CuSn$_{3}$O$_{4}$ in No. 99
functional: LDA
remark: doubtful: the run may have ended in a false, metastable or unconverged electronic or spin state
net moment: 0.0 μB/atom

CrZrN$_{2}$ in No. 123
functional: r²SCAN
net moment: 0.8 μB/atom

inverse Heusler CoMn$_{2}$Si
functional: LDA
net moment: 0.7 μB/atom

Fe$_{6}$OsLu$_{4}$Ge$_{6}$ in No. 229
functional: GGA-PBE
net moment: 0.5 μB/atom

AlCo in No. 187
functional: GGA-PBE
net moment: 0.3 μB/atom

Cu$_{4}$PtPdCo$_{2}$ in No. 99, at 5 GPa
functional: WC
net moment: 0.5 μB/atom

L12 Fe$_{3}$Pd in No. 221
functional: LDA (VWN)
net moment: 2.1 μB/atom

Gd3Pd6Ni2Ga in P63/mmc
functional: PBE+U
net moment: 1.8 μB/atom

FeCr2S4 in Fd-3m
functional: HSE
net moment: 0.3 μB/atom
experimental value: net moment = 0.269 μB/atom (at 4.2 K, by magnetometry, on a single crystal)

MnLaNaO$_{4}$ in No. 129
functional: PBE+U
net moment: 0.4 μB/atom

VTaTi$_{2}$O$_{8}$ in No. 25, +4.5% shear strain between [100] and [001]
functional: rSCAN
net moment: 0.2 μB/atom

α-MnNaO$_{2}$
functional: rSCAN
net moment: 0.0 μB/atom

Cu$_{3}$Pt$_{9}$VTa$_{3}$ in No. 187
functional: GGA-PBE
net moment: 0.2 μB/atom

Co$_{3}$GeSi$_{2}$ in No. 65
functional: GGA-PBEsol
net moment: 0.3 μB/atom

PdFeAs in No. 189
functional: GGA-PBE
net moment: 0.9 μB/atom

Co$_{3}$ScP$_{2}$ in No. 191, +3.6% shear strain between [1-100] and [0001]
functional: GGA-PBE
net moment: 0.0 μB/atom